{"compound": "BaSrPI", "space_group": "R3m", "system": "neutral Ba vacancy, supercell of 28 atoms", "method": "GGA-PBE", "computed largest energy gap near the Fermi level [eV]": 1.263, "computed energy gap between occupied and unoccupied states [eV]": 0.271}
{"compound": "HfPtSi", "space_group": "Pnma", "method": "GGA-PBEsol", "lattice constant a [Å]": 6.523, "b lattice parameter [Å]": 3.871, "lattice constant c [Å]": 7.499, "experiment": "a = 6.544, b = 3.88, c = 7.5 Å (X-ray diffraction, on the paper's own axes)"}
{"compound": "FeCoB", "space_group": "Pbcm", "method": "GGA-PBE", "net magnetic moment μ [Bohr magnetons per atom]": 1.00}
{"compound": "Mo2CuNiAl8", "space_group": "P4/mmm", "system": "Sn substituting for Al, 1 in 16", "method": "GGA-PBEsol", "mean density of states in a window of roughly ±0.4 eV centred on EF [states/eV per atom]": 0.201}